DFT results

[PET-MAD-S 1.6 (machine-learned potential)] TiNbSi4 (F222): atomic volume = 14.2 A^3/atom
[GGA-PBEsol] FeNiB2 (Amm2): atomic volume = 7.8 A^3/atom
[GGA-PBE] MgNi2In (I4/mmm): atomic volume = 14.8 A^3/atom
[GGA-PBEsol] half-Heusler yttrium platinum antimonide: atomic volume = 23.2 A^3/atom [experiment: volume = 23.05 Å³/atom (diffraction)]
[GGA-PBE] L21 MnNi2Si: atomic volume = 11.5 A^3/atom
[GGA-PBE] Li3ZnSn (R3m): atomic volume = 17.0 A^3/atom
[PET-OMat-S (machine-learned potential)] CuAu-type NiPt: atomic volume = 13.3 A^3/atom
[GGA-PBEsol] Nb2GeS (Imm2): atomic volume = 16.1 A^3/atom
[GGA-PBEsol] Hf2TiZrO8 (P-42m): atomic volume = 10.6 A^3/atom
[rev-vdW-DF2] diamond cubic Si (Fd-3m): atomic volume = 20.3 A^3/atom [experiment: volume = 20.02 Å³/atom (298 K, diffraction)]
[GGA-PBEsol] potassium bismuth disulfide (R-3m): atomic volume = 26.5 A^3/atom [experiment: volume = 27.18 Å³/atom (293 K, diffraction)]
[GGA-PBE] Ca3P2O8 (R-3m): atomic volume = 11.9 A^3/atom [experiment: volume = 11.42 Å³/atom (diffraction)]
[MACE-MPA-0 (machine-learned potential)] ReMo3Sb2S4 (Pm): atomic volume = 19.0 A^3/atom
[GGA-PBEsol] BaPbTi2O6 (I4mm): atomic volume = 12.6 A^3/atom
[GGA-PBEsol] HfMoN2 (P-6m2): atomic volume = 10.6 A^3/atom
[GGA-PBEsol] ordered Sc0.5Ga0.5N (P3m1): atomic volume = 12.8 A^3/atom
[MACE-MPA-0 (machine-learned potential)] iron palladium (P6_3/mmc): atomic volume = 14.1 A^3/atom
[EAM (force field)] WPb2 (P6_222) (remark: doubtful: it relaxed to a cell whose proportions differ from the given one's by over 8%): atomic volume = 25.9 A^3/atom
[GGA-PBE] ZrCo3B2 (P6/mmm): atomic volume = 10.3 A^3/atom [experiment: volume = 10.39 Å³/atom (diffraction)]
[GGA-PBEsol] Ba2ZrTiO6 (P4/mmm): atomic volume = 13.6 A^3/atom
[MACE-MPA-0 (machine-learned potential)] ordered Zr0.75Ti0.25O2 (C222): atomic volume = 14.2 A^3/atom
[SevenNet-l3i5 (machine-learned potential)] In2Ga4PSb5 (Pm): atomic volume = 30.1 A^3/atom
[PET-OMat-S (machine-learned potential)] CuMnSe2 (R-3m): atomic volume = 18.1 A^3/atom
[GGA-PBEsol] ordered Sn0.05Ge0.05Si0.9 (Cm): atomic volume = 20.8 A^3/atom